Simulation summary

r2SCAN run on Ir8Y8Si4N (space group P-1, triclinic), no spin finished: mean atomic volume = 19.5 Å³/atom
r2SCAN run on SnSr2O4 (space group Pbam, orthorhombic) finished: mean atomic volume = 14.8 Å³/atom
r2SCAN run on La2IrPd3Ge4 (space group P4mm) finished: mean atomic volume = 19.3 Å³/atom
revTPSS run on Sc3Ge4 (space group Cmcm, orthorhombic) finished: mean atomic volume = 18.6 Å³/atom
r2SCAN run on epsilon-NbN (space group P6_3/mmc, hexagonal) finished: mean atomic volume = 10.9 Å³/atom; vs observed: NbN (Fm-3m): volume 10.47 Å³/atom (diffraction)
r2SCAN+rVV10 run on TbPo (space group Fm-3m, cubic) finished: mean atomic volume = 31.3 Å³/atom; vs observed: volume 30.58 Å³/atom (diffraction)
r2SCAN+U run on CaFeC2O6 (space group P-1, triclinic) finished: mean atomic volume = 11.0 Å³/atom
r2SCAN+rVV10 run on Bi2Ba (space group P2_1/m, monoclinic) finished: mean atomic volume = 37.5 Å³/atom
HSE06 run on CuYSrS3 (space group Cmcm, orthorhombic) finished: mean atomic volume = 21.8 Å³/atom
r2SCAN run on Mg4O9As2 (space group P2_1/c, monoclinic) finished: mean atomic volume = 11.9 Å³/atom
r2SCAN run on InIr2Ca6 (space group Immm, orthorhombic) finished: mean atomic volume = 28.2 Å³/atom
r2SCAN run on elpasolite SmNaRb2F6 finished: mean atomic volume = 17.9 Å³/atom
HSE06 run on bixbyite Ga2O3 finished: mean atomic volume = 9.9 Å³/atom; vs observed: Ga2O3 (C2/m): volume 10.44 Å³/atom (273 K, diffraction)
r2SCAN+rVV10 run on Au3Zr2 (space group P4/nmm, tetragonal) finished: mean atomic volume = 19.0 Å³/atom
HSE06 run on Ag2SrSiSe4 (space group I222, orthorhombic) finished: mean atomic volume = 25.4 Å³/atom
r2SCAN run on Co2Sr2I (space group P6_3/mmc, hexagonal) finished: mean atomic volume = 27.2 Å³/atom
r2SCAN run on Zn2Cu3La2 (space group Cmcm, orthorhombic) finished: mean atomic volume = 19.8 Å³/atom
r2SCAN+rVV10 run on anti-Ruddlesden–Popper Ba4As2O finished: mean atomic volume = 32.5 Å³/atom
r2SCAN run on CuTi2 (space group I4/mmm, tetragonal) finished: mean atomic volume = 15.2 Å³/atom
r2SCAN run on Ni2Ti4P3 (space group Amm2, orthorhombic) finished: mean atomic volume = 13.1 Å³/atom
r2SCAN run on Sc2Sr3O6 (space group I4/mmm, tetragonal) finished: mean atomic volume = 15.0 Å³/atom
r2SCAN run on Al5Mn2 (space group P6_3/mmc, hexagonal) finished: mean atomic volume = 14.6 Å³/atom
r2SCAN+rVV10 run on TlNa5F8 (space group I-4, tetragonal) finished: mean atomic volume = 11.6 Å³/atom
r2SCAN run on Pu2Si3 (space group Cmcm) finished: mean atomic volume = 20.2 Å³/atom
r2SCAN+rVV10 run on Li2KAsSe4 (space group I-42m, tetragonal) finished: mean atomic volume = 25.2 Å³/atom
r2SCAN+rVV10 run on In3AgAs2Se2 (space group P-4m2, tetragonal) finished: mean atomic volume = 27.9 Å³/atom
r2SCAN run on RbNaZnP2O7 (space group P21/c) finished: mean atomic volume = 14.6 Å³/atom
rev-vdW-DF2 run on Ti2SbSe6 (space group C2/m) finished: mean atomic volume = 24.0 Å³/atom
LDA run on Ni25Si9 (space group P-3, trigonal) finished: mean atomic volume = 10.3 Å³/atom
r2SCAN run on Y2SiTe (space group R-3m, rhombohedral) finished: mean atomic volume = 27.6 Å³/atom
r2SCAN run on Sn3Zr5B (space group P6_3/mcm, hexagonal) finished: mean atomic volume = 20.5 Å³/atom
r2SCAN+rVV10 run on ZrMgN2 (space group R-3m, rhombohedral) finished: mean atomic volume = 11.4 Å³/atom